First-principles data

tetragonal ordered GaTe₀.₅S₀.₅ (P4/mmm, #123) | AM05 | average volume per atom 21.3 Å³ per atom
rutile GeO2 (P42/mnm) | DFT-PBEsol | average volume per atom 9.4 Å³ per atom; vs lab value: volume = 9.26 Å³/atom (diffraction)
cubic copper(II) ferrite (Fd3̄m, #227) | PET-OMat-S (machine-learned potential) | average volume per atom 10.9 Å³ per atom
V2CN (P4/mmm) | GFN1-xTB (tight binding) | average volume per atom 8.5 Å³ per atom
tetragonal Y₂Hf₂O₅Se₂ (I4/mmm, #139), at a pressure of 4 GPa | DFT-PBEsol | average volume per atom 16.3 Å³ per atom
tetragonal Ti₄IrAu₃ (P4/mmm, #123) | DFT-PBE | average volume per atom 16.8 Å³ per atom
tetragonal EuSrTi₂O₆ (I4̄2m, #121), +1% equibiaxial strain in (100) | DFT-PBEsol | average volume per atom 11.8 Å³ per atom
o-hafnium dioxide (Pca2₁, #29), +1.6% equibiaxial strain in (010) | DFT-PBEsol | average volume per atom 11.1 Å³ per atom; vs lab value: unstrained HfO2 (P21/c): volume = 11.53 Å³/atom (diffraction)
BaPbHf2O6 (Pmm2) | MACE-MPA-0 (machine-learned potential) | average volume per atom 14.8 Å³ per atom
Pb4SSe2Te (Cm) | MACE-MPA-0 (machine-learned potential) | average volume per atom 30.8 Å³ per atom
Li4Ag2CoO4 (P42/nmc) | PBE+U | average volume per atom 12.3 Å³ per atom
cubic titanium orthosilicate (F4̄3m, #216) | DFT (r2SCAN) | average volume per atom 20.5 Å³ per atom
trigonal ordered Nb₀.₅Ta₀.₅N (P3̄m1, #164) | rev-vdW-DF2 | average volume per atom 10.8 Å³ per atom
trigonal Sn₂PbSeTe₂ (P3m1, #156) | DFT-PBE | average volume per atom 32.1 Å³ per atom
IrPtAu2 (P-6m2) | MACE-MPA-0 (machine-learned potential) | average volume per atom 16.4 Å³ per atom
K2PtCl6-type rubidium hexachlorotellurate(IV) | DFT (r2SCAN) | average volume per atom 30.2 Å³ per atom; vs lab value: volume = 29.66 Å³/atom (diffraction)
orthorhombic ordered W₀.₅Mo₀.₅Si₂ (Cmme, #67), +2% equibiaxial strain in (010) | optB88-vdW | average volume per atom 14.3 Å³ per atom
wurtzite indium(III) nitride, uniaxial strain ε = +0.75% along [11̄00] | DFT (LDA) | average volume per atom 15.3 Å³ per atom; vs lab value: unstrained InN (P63mc): volume = 15.39 Å³/atom (diffraction)
cubic Ba₂HfRuO₆ (Fm3̄m, #225), uniaxial strain ε = +1.5% along [001] | MACE-MPA-0 (machine-learned potential) | average volume per atom 14.2 Å³ per atom
orthorhombic ordered Ge₀.₅Si₀.₅O₂ (Cmmm, #65), -1% equibiaxial strain in (100) | rigid-ion Morse (force field) | average volume per atom 8.8 Å³ per atom
orthorhombic ordered GaP₀.₅As₀.₅ (Pmc2₁, #26), uniaxial strain ε = +2.4% along [010] | GFN1-xTB (tight binding) | average volume per atom 23.5 Å³ per atom
Co4Hf4Si7 (I4/mmm), +2% biaxial strain in the (001) plane | SevenNet-0 (machine-learned potential) | average volume per atom 14.2 Å³ per atom
FeSi-type osmium monosilicide | PW91 | average volume per atom 13.9 Å³ per atom; vs lab value: volume = 13.22 Å³/atom (diffraction)
monoclinic MnZnO₂ (Cm, #8) | DFT-PBEsol | average volume per atom 12.1 Å³ per atom
orthorhombic ordered Pb₃WO₅Br₁.₅Cl₀.₅ (Amm2, #38), uniaxial strain ε = +1% along [001] | DFT-PBE | average volume per atom 20.2 Å³ per atom
tetragonal AgAl₃ (P4/mmm, #123) | RPBE+SOC | average volume per atom 17.1 Å³ per atom
tetragonal SrPbRu₂O₆ (I4̄2m, #121), -2% equibiaxial strain in (110) | MACE-MPA-0 (machine-learned potential) | average volume per atom 12.5 Å³ per atom
tetragonal Ni₂Cu₃ (I4/mmm, #139), uniaxial strain ε = +3% along [110] | PET-OMAD-S (machine-learned potential) | average volume per atom 10.9 Å³ per atom
B2 caesium chloride | PET-OMat-S (machine-learned potential) | average volume per atom 37.3 Å³ per atom; vs lab value: volume = 34.84 Å³/atom (diffraction)
hexagonal DyH3O3 (P63/m) | DFT-PBE | average volume per atom 9.0 Å³ per atom; vs lab value: volume = 8.74 Å³/atom (diffraction)
NaIO2F2 (Cmcm), +2.4% biaxial strain in the (010) plane | DFT-PBEsol | average volume per atom 16.2 Å³ per atom; vs lab value: unstrained NaIO2F2 (Cmcm): volume = 15.43 Å³/atom (293 K, diffraction)
HfGeSi4N8 (I-4), +1% uniaxial strain along [001] | GFN1-xTB (tight binding) | average volume per atom 11.3 Å³ per atom